Simulation summary

formula & space group & case & theory & remark & result & lab value \\
\hline
half-Heusler ZnLiAs & F-43m, No. 216 & under 6 GPa pressure & PBEsol & - & calculated minimum direct band gap 1.102 eV & ZnLiAs (F-43m) at ambient pressure: band gap = 1.51 eV \\
Ta4AuC2P & P-6m2 & - & PET-OMat-S (machine-learned potential) & without LO-TO splitting & ω$_{max}$(Γ) 650 cm⁻¹ & - \\
LuAsO4 & I41/a & on the lattice of LuVO4 & r2SCAN & - & lowest optical phonon frequency at Γ (imaginary shown as negative) 118.8 cm⁻¹; mean electronic dielectric constant ε$_∞$ 3.787; long-wavelength index of refraction (isotropic average) 1.946; Δn (n$_e$ − n$_o$) -0.049 & - \\
Hf$_2$CSn MAX phase & - & shear strain of +2.25% between the [1-100] and [0001] directions & r2SCAN & - & ⟨d$_{NN}$⟩ 2.459 Å; minimum distance from Hf to its nearest neighbors 2.271 Å; distance from hafnium to the furthest atom in its first coordination sphere 2.290 Å & - \\
RhV & Cmmm, No. 65 & - & r2SCAN & - & v$_t$ (polycrystal) 3.191 km/s; Debye temperature Θ$_D$ from the average sound velocity 448.1 K & - \\
Al$_3$BP$_3$Sb & P3m1, No. 156 & - & PET-OMAD-S (machine-learned potential) & - & B$_0$ 79 GPa & - \\
zircon-type LuPO4 & I41/amd & at 8 GPa & PBEsol+D3(BJ) & - & mean atomic volume 10.8 Å^3/atom & LuPO4 (I41/amd) at ambient pressure: volume = 11.44 Å³/atom (298 K, diffraction) \\
CuNiSr$_2$Sb$_2$ & P-6m2, No. 187 & - & HSE06 & - & density of electronic states g(E) within roughly 0.2 eV on either side of the Fermi level 0.226 states/eV per atom; polycrystalline shear modulus in the Voigt-Reuss-Hill approximation 28.62 GPa; Hill-averaged Young's modulus 73.17 GPa; elastic stiffness constant C$_{11}$ 109.2 GPa; elastic stiffness constant C$_{12}$ 59.98 GPa; elastic stiffness constant C$_{13}$ 24.84 GPa & - \\